First-principles data

Calculations on Pb2BiVO6 (P4/mmm) with DFT-PBEsol (remark: not the ground state) yield an average volume per atom of 14 Å³/atom. As measured, Pb2BiVO6 (Pc) has a volume of 16.36 Å³/atom (diffraction). With PET-OMat-S (machine-learned potential), we obtain for Cd3Al (I4/mmm, No. 139) (under an applied pressure of 8 GPa) an average volume per atom of 19 Å³/atom. Calculations on Cd3Hg2Te5 (R3m, No. 160) (under biaxial strain of -1% in the (100) plane) with DFT-PBE yield an average volume per atom of 36 Å³/atom. Calculations on cubic titanium disulfide (under biaxial strain of +1.5% in the (001) plane) with PET-OMAD-S+D3(BJ) (machine-learned potential) yield an average volume per atom of 18 Å³/atom. When unstrained TiS2 (C2/m) is measured, the volume is 39.12 Å³/atom (diffraction). Calculations on hexagonal Ni2In (under an applied pressure of 2 GPa) with PET-OMAD-S (machine-learned potential) yield an average volume per atom of 13 Å³/atom. As measured, Ni2In (P63/mmc) at ambient pressure has a volume of 13.56 Å³/atom (diffraction). With DFT-r2SCAN, we obtain for Ta4AlC3 (P63/mmc) (+2.4% biaxial strain in the (0001) plane) an average volume per atom of 13 Å³/atom. Experimentally, unstrained Ta4AlC3 (P63/mmc) has a volume of 12.64 Å³/atom (293 K, diffraction). With DFT-r2SCAN, we obtain for Ge3TiO8 (C2/m, No. 12) an average volume per atom of 10 Å³/atom. Calculations on bcc molybdenum (under an applied pressure of 9 GPa) with spline MEAM (force field) yield an average volume per atom of 15 Å³/atom. As measured, Mo (Im-3m) at ambient pressure has a volume of 15.59 Å³/atom (diffraction). With DFT-PBEsol, we obtain for CdTiH3F3 (Pmmm) an average volume per atom of 15 Å³/atom. Calculations on MoSnN2 (R-3m, No. 166) (under an applied pressure of 7.5 GPa) with MACE-MPA-0 (machine-learned potential) yield an average volume per atom of 12 Å³/atom. Calculations on wurtzite indium nitride (P6_3mc, No. 186) with PET-MAD-S 1.6+D3(BJ) (machine-learned potential) yield an average volume per atom of 15 Å³/atom. In the lab, it shows a volume of 15.39 Å³/atom (diffraction). With PBE+D3(BJ), we obtain for WSTe (P-6m2) (at 3 GPa) an average volume per atom of 19 Å³/atom. With SevenNet-0 (machine-learned potential), we obtain for Cs2GeI6 (Fm-3m, No. 225) (ε_[110] = -3.6%, uniaxial) an average volume per atom of 45 Å³/atom. Calculations on Ga3Al2AsSb4 (Imm2, No. 44) with DFT-PBE yield an average volume per atom of 29 Å³/atom. With PET-OMAD-S (machine-learned potential), we obtain for Hf3Zr2N5 (Immm, No. 71) (under biaxial strain of +2% in the (100) plane) an average volume per atom of 12 Å³/atom. Calculations on SrHfP2 (R-3m, No. 166) (under an applied pressure of 0.5 GPa) with DFT (LDA) yield an average volume per atom of 21 Å³/atom. Calculations on YScAlN3 (I4mm, No. 107) with DFT-PBEsol yield an average volume per atom of 12 Å³/atom. Calculations on MgBi (P-6m2, No. 187) (under biaxial strain of +1% in the (0001) plane) with DFT (LDA) yield an average volume per atom of 27 Å³/atom. Calculations on SnGe2Te3 (Cm, No. 8) (under biaxial strain of -3% in the (100) plane) with DFT-PBE yield an average volume per atom of 29 Å³/atom. With DFT-r2SCAN, we obtain for zinc-blende ZnS (F-43m) an average volume per atom of 20 Å³/atom. Experiment gives it a volume of 19.09 Å³/atom (diffraction). Calculations on cobalt aluminide (R-3m, No. 166) with CHGNet 0.3.0 (machine-learned potential) yield an average volume per atom of 13 Å³/atom. Calculations on NiAg2Cu4 (I4mm, No. 107) (under an applied pressure of 8 GPa) with vdW-DF-cx yield an average volume per atom of 12 Å³/atom. With rev-vdW-DF2, we obtain for β-SnSe (Cmcm) an average volume per atom of 27 Å³/atom. Experiment gives SnSe (Fm-3m) a volume of 27.27 Å³/atom (diffraction). With EAM (force field), we obtain for Ti2TaW3 (P3m1) (+0.8% biaxial strain in the (0001) plane) an average volume per atom of 17 Å³/atom.